Computed values

Crystal  Space group  Case  observed  Method  Remark  Result
tetragonal Ti3Ge (titanium germanide)  I-4  (210) slab  -  LDA  -  surface energy σ 2.09 J/m²
monoclinic TiSeBr  P21/m  -  -  r²SCAN+rVV10  -  density 4.85 g/cm3; energy relative to competing phases 27 meV/atom; E_coh per atom 4.42 eV/atom; electronic DOS g(E_F) 0.25 per eV per atom
α′-InAg3  -  -  -  r2SCAN  -  density 9.90 g/cm3; energy relative to competing phases 13 meV/atom; E_coh per atom 2.79 eV/atom; electronic DOS g(E_F) 0.29 per eV per atom
orthorhombic MgNi5As2 (magnesium nickel arsenide)  Immm  -  -  r2SCAN  -  formation enthalpy -0.25 eV/atom
Ti6InBi  Pm-3  (221) surface  -  r2SCAN  -  work function φ 3.79 eV
orthorhombic Al27Cu9As17NSe18(001) slab  Pmm2  -  -  r2SCAN  may be polar  surface energy σ 0.78 J/m²
monoclinic SbAs2Se6(20-1) slab  C2/c  -  -  r2SCAN  -  work function φ 5.21 eV
tetragonal TaRuPd2 intermetallic  P4/mmm  (001) slab  -  r2SCAN  -  surface energy σ 2.34 J/m²
MgCd2Se2S  Cmc21  -  -  HSE06  -  calculated bandgap energy 2.46 eV
hexagonal CePd2In intermetallic  P63/mmc  -  -  r2SCAN  the magnetic order is undecided  magnetic moment 0.27 μ_B/atom
Hf5Si3  P63/mcm  interstitial N  -  r2SCAN  -  binding energy of a single interstitial N atom 3.91 eV; change in cell volume induced by one extra nitrogen atom -3.2 Å³; change in the cell's net magnetic moment due to a single nitrogen interstitial 0.00 μB
CdZn4Te4Se  Imm2  neutral Se vacancy  -  r²SCAN+rVV10  -  change in net spin moment caused by a single vacancy 0.00 μB
PtS  P42/mmc  -  density = 10.254 g/cm³ (cooperite, X-ray), cohesive energy = 921 kJ/mol (heats of formation)  r2SCAN  -  density 10.10 g/cm3; energy relative to competing phases -124 meV/atom; E_coh per atom 4.86 eV/atom
cubic Nb3Mo13 intermetallic  Pm-3m  -  -  r2SCAN  -  formation enthalpy -0.07 eV/atom
orthorhombic Mo16Ni31Rh intermetallic  Fmm2  -  -  r2SCAN  -  density 9.89 g/cm3; energy relative to competing phases 9 meV/atom; E_coh per atom 5.04 eV/atom; electronic DOS g(E_F) 0.70 per eV per atom
C54 TiGe2(001) slab  Fddd  -  -  r2SCAN  on (001), O next to Ti, H to Ge and Ti  r2SCAN E_act for H2O_ads dissociation 0.64 eV; r2SCAN transition-state energy for H2O dissociation -0.278 eV
triclinic Bi25GaO39 (bismuth gallium oxide)  P1  -  -  HSE06  -  calculated bandgap energy 3.42 eV
trigonal MnBaTeO6  P312  -  -  r2SCAN  -  density 5.25 g/cm3; energy relative to competing phases -66 meV/atom; E_coh per atom 4.76 eV/atom
monoclinic Sr2FeTaO6 (strontium iron tantalum oxide)  P21/c  (001) slab  -  r²SCAN+U  -  surface energy σ 1.31 J/m²
tetragonal TlGaTe2 (thallium gallium telluride)  I4/mcm  spin-paired calculation  TlGaTe2 (I4/mcm): volume = 30.48 Å³/atom (diffraction)  r2SCAN  -  average volume per atom 31.1 Å3/atom
tetragonal CuBa2O2Cl2  I4/mmm  -  -  r²SCAN+rVV10  -  formation enthalpy -2.42 eV/atom
RbCOF3  P21/c  -  -  r2SCAN  -  high-frequency dielectric constant ε_∞ (r2SCAN) 1.98
orthorhombic perovskite GaGdO3  -  -  -  HSE06  -  calculated bandgap energy 5.83 eV
tetragonal Zn15Ge16AsP32  I-4  spin-paired calculation  -  r2SCAN  -  calculated bandgap energy 0.00 eV
Zn2P2Se6  C2/m  -  -  HSE06+D3  -  average volume per atom 21.8 Å3/atom
orthorhombic Rb2AgVSe4 (rubidium silver vanadium selenide)  Fddd  -  volume = 30.71 Å³/atom (diffraction)  r²SCAN+rVV10  -  average volume per atom 30.2 Å3/atom
monoclinic Sm3Pt8Ge3 (samarium platinum germanide)  C2/m  -  -  r2SCAN  -  modulus of rigidity 44 GPa; elastic modulus 121 GPa
monoclinic ordered Ba2.5Sr0.5Ir2O9  C2  -  -  r2SCAN  -  maximum on-site magnetic moment 0.94 μB; μ_0M 0.00 T; energy advantage of parallel spin alignment over the best alternative arrangement -81 meV per magnetic atom
BiPd2Te3  P-3m1  -  -  r²SCAN+rVV10  with most of the surface rearranged  elongation ratio of the Wulff shape 1; Wulff shape flatness 1.34; Wulff area ratio A_{hkl}/A_total for the dominant form 33 %; mean specific surface energy of the Wulff polyhedron 0.619 J/m²; energy of formation of a 5 nm nanocrystal -0.210 eV/atom; Wulff crystal sphericity 0.94
Cu2CdSnSe3S  Cm  (001) surface  -  r2SCAN  on the first side of (001), next to Cu and S  r2SCAN E_act for surface dissociation of H2 (gas-phase initial state) 1.569 eV; final-state energy for H2 dissociation onto adjacent sites (r2SCAN) 1.49 eV; r2SCAN transition-state energy for H2 dissociation 1.57 eV
rhombohedral K2CaSe2O6  R-3  -  -  r²SCAN+rVV10  -  average volume per atom 16.2 Å3/atom
monoclinic Lu2WO6 (lutetium tungsten oxide)  P2/c  -  -  r²SCAN+U  -  modulus of rigidity 86 GPa; elastic modulus 222 GPa